DFT results

DFT (PBEsol) run on EuHg intermetallic [Pm3̄m] finished: calculated E_gap = 0.00 eV
hybrid DFT (HSE06) run on WMn2Ga [Fm-3m], (110) surface, 6.2 Å film finished: calculated E_gap = 0.00 eV
HSE03 run on TiMo2 [P-3m1], (11-20) surface, 8.8 Å film finished: calculated E_gap = 0.00 eV
DFT-LDA run on Ni₇As₂Te [I4/mmm] finished: calculated E_gap = 0.00 eV
HISS run on La2Cu3Ga6 [P-62m], (10-10) surface, 13.1 Å film finished: calculated E_gap = 0.00 eV
DFT (PBEsol) run on Al₄Sb₃P [P4̄3m] finished: calculated E_gap = 0.79 eV
MS2 run on A15 BiNb₃ finished: calculated E_gap = 0.00 eV; vs measured: band gap = 0 eV (A15, a metal, no gap)
LC-ωPBE run on ScSb₃Se₄Te₂ [Pm] finished: calculated E_gap = 5.03 eV
DFT (r2SCAN) run on Ti6MnP2 [P-62m], (10-10) surface, 17.6 Å film (remark: doubtful) finished: calculated E_gap = 0.00 eV
r2SCAN+rVV10 run on Mg₃H₄Si₂O₉ [P31m] finished: calculated E_gap = 4.98 eV
HSEsol run on strontium nickel ruthenium germanide (SrNiRuGe₂) [F222] finished: calculated E_gap = 0.00 eV
DFT (r2SCAN) run on tantalum ruthenium arsenide (Ta₂Ru₅As) [Pbam], (100) slab, t_film = 10.8 Å finished: calculated E_gap = 0.00 eV
N12 run on CdPb₃S₂Se₂ [R3̄m] finished: calculated E_gap = 0.67 eV
hybrid DFT (HSE06) run on molybdenum nickel silicide (MoNi₂Si₂) [P4/mbm] finished: calculated E_gap = 0.00 eV
DFT (PBEsol) run on Nb₆Mo intermetallic [C2/m], (100) slab, t_film = 10.2 Å finished: calculated E_gap = 0.00 eV
hybrid DFT (HSE06) run on scandium zirconium oxide (Sc₂Zr₂O₇) [C2/m], (010) slab, t_film = 13.3 Å finished: calculated E_gap = 5.46 eV
HISS run on Nb₄W₂Mo₃ intermetallic [P3̄m1] finished: calculated E_gap = 0.00 eV
DFT (r2SCAN) run on strontium ruthenium phosphide (SrRuP) [P4/nmm], (100) slab, t_film = 10.0 Å finished: calculated E_gap = 0.00 eV
HISS run on BaZnTiSe4, (100) film, about 12 Å thick (on the ordered crystal's own axes) finished: calculated E_gap = 2.97 eV
DFT (PBEsol) run on Cd3Zn2Se2Te3 [Imm2] finished: calculated E_gap = 0.55 eV
rVV10 run on TaCu intermetallic [P4/nmm], (101) slab, t_film = 10.4 Å finished: calculated E_gap = 0.00 eV
hybrid DFT (HSE06) run on Mo₂C (molybdenum hemicarbide) [Pbcn], (110) slab, t_film = 7.4 Å finished: calculated E_gap = 0.00 eV; vs measured: bulk Mo2C (Pbcn): band gap = 0 eV (a metal, no gap)
HISS+SOC run on CdMgSeTe [R3m] finished: calculated E_gap = 1.83 eV
BLYP run on Pd2Sn [Pnma] finished: calculated E_gap = 0.00 eV; vs measured: band gap = 0 eV (C37, a metal, no gap)